First-principles data

With SevenNet-l3i5 (machine-learned potential), we obtain for RuHfSi (F-43m) (using the VRuSi cell parameters) (remark: without LO-TO splitting) a highest zone-center phonon frequency of 283 cm⁻¹.
Calculations on NbAs (I41md) (uniaxial strain ε = +2.4% along [001]) with DFT-PBEsol (remark: doubtful: the k-mesh, or the interpolation on it, may be too coarse; without LO-TO splitting) yield a highest zone-center phonon frequency of 271 cm⁻¹. Measurements on unstrained NbAs (non-centrosymmetric body-centred tetragonal (NbAs type), I41md) find a highest zone-centre phonon of 268.2 cm⁻¹ (single crystal, 300 K, polarized micro-Raman).
Calculations on GaCuS2 (P4/mmm) (uniaxial strain ε = +3% along [001]) with CHGNet 0.3.0 (machine-learned potential) (remark: without LO-TO splitting) yield a highest zone-center phonon frequency of 173 cm⁻¹. Measurements on unstrained GaCuS2 (chalcopyrite, I-42d) find a highest zone-centre phonon of 372 cm⁻¹ (Raman spectroscopy).
Calculations on FeSi (P213) (on the lattice of RuSi) with DFT-PBEsol (remark: without LO-TO splitting) yield a highest zone-center phonon frequency of 350 cm⁻¹. Experiment gives unstrained FeSi (cubic B20, P213) a highest zone-centre phonon of 436 cm⁻¹ (Raman scattering).
Calculations on Sn4Si3C (Pm) with GFN1-xTB (tight binding) (remark: without LO-TO splitting) yield a highest zone-center phonon frequency of 754 cm⁻¹.
With DFT-PBE, we obtain for rutile (TiO2) (-1.5% equibiaxial strain in (001)) (remark: without LO-TO splitting) a highest zone-center phonon frequency of 806 cm⁻¹. Experiment gives unstrained TiO2 (rutile, P42/mnm) a highest zone-centre phonon of 826 cm⁻¹ (B2g, highest Raman-active mode).
Calculations on AlPd2Ti2P (R3m) with PET-OMat-S (machine-learned potential) (remark: without LO-TO splitting) yield a highest zone-center phonon frequency of 321 cm⁻¹.
Calculations on AlSrGe (P-6m2) with DFT-r2SCAN (remark: without LO-TO splitting) yield a highest zone-center phonon frequency of 359 cm⁻¹.
With DFT-PBE, we obtain for TiSiC2 (P63mc) (-1.6% biaxial strain in the (11-20) plane) (remark: without LO-TO splitting) a highest zone-center phonon frequency of 810 cm⁻¹.
Calculations on CsCl-type SiRu (Pm-3m) with DFT-PBEsol (remark: without LO-TO splitting) yield a highest zone-center phonon frequency of 242 cm⁻¹.
With GFN1-xTB (tight binding), we obtain for In4PAs2Sb (Pmm2) (remark: without LO-TO splitting) a highest zone-center phonon frequency of 326 cm⁻¹.
Calculations on Ga7BN8 (Pm) with GFN1-xTB (tight binding) (remark: without LO-TO splitting) yield a highest zone-center phonon frequency of 703 cm⁻¹.
With DFT-r2SCAN, we obtain for NbAlO4 (P-4m2) (remark: without LO-TO splitting) a highest zone-center phonon frequency of 744 cm⁻¹.
With BLYP, we obtain for SnPbNa2 (P63/mmc) (remark: without LO-TO splitting) a highest zone-center phonon frequency of 152 cm⁻¹.
Calculations on Al3TaHfC4 (P-6m2) with PET-OMat-S (machine-learned potential) (remark: without LO-TO splitting) yield a highest zone-center phonon frequency of 825 cm⁻¹.
With DFT-PBEsol, we obtain for SrLaGaO4 (I4mm) (+2% uniaxial strain along [110], other dimensions held) (remark: without LO-TO splitting) a highest zone-center phonon frequency of 622 cm⁻¹. In the lab, unstrained SrLaGaO4 (alloy, I4/mmm) shows a highest zone-centre phonon of 663.2 cm⁻¹ (300 K, infrared reflectance fit).
Calculations on zinc-blende HgSe (F-43m) with SCAN (remark: without LO-TO splitting) yield a highest zone-center phonon frequency of 105 cm⁻¹. As measured, it has a highest zone-centre phonon of 133 cm⁻¹ (90 K, Raman scattering).
With MACE-MPA-0 (machine-learned potential), we obtain for YSc3B2N6 (Cm) (remark: without LO-TO splitting) a highest zone-center phonon frequency of 1713 cm⁻¹.
With GFN1-xTB (tight binding), we obtain for wurtzite GaP (P63mc) (remark: without LO-TO splitting) a highest zone-center phonon frequency of 314 cm⁻¹. In the lab, GaP (zinc blende, F-43m) shows a highest zone-centre phonon of 367.3 cm⁻¹ (300 K, Raman scattering).
Calculations on chalcopyrite GaCuSe2 (I-42d) (under 1 GPa pressure) with DFT-PBE (remark: without LO-TO splitting) yield a highest zone-center phonon frequency of 236 cm⁻¹. Experiment gives GaCuSe2 (chalcopyrite, I-42d) at ambient pressure a highest zone-centre phonon of 273 cm⁻¹ (single crystal, E mode, Raman).
Calculations on Co8CN (Fm-3m) with MACE-MPA-0 (machine-learned potential) (remark: without LO-TO splitting) yield a highest zone-center phonon frequency of 590 cm⁻¹.
With DFT-r2SCAN, we obtain for InGaN2 (P3m1) (-0.75% biaxial strain in the (0001) plane) (remark: without LO-TO splitting) a highest zone-center phonon frequency of 669 cm⁻¹.
Calculations on Rh2ThSi2 (I4/mmm) with DFT-PBEsol (remark: without LO-TO splitting) yield a highest zone-center phonon frequency of 415 cm⁻¹.
Calculations on AlHf4C3 (P63/mmc) with PET-OMAD-S (machine-learned potential) (remark: without LO-TO splitting) yield a highest zone-center phonon frequency of 627 cm⁻¹.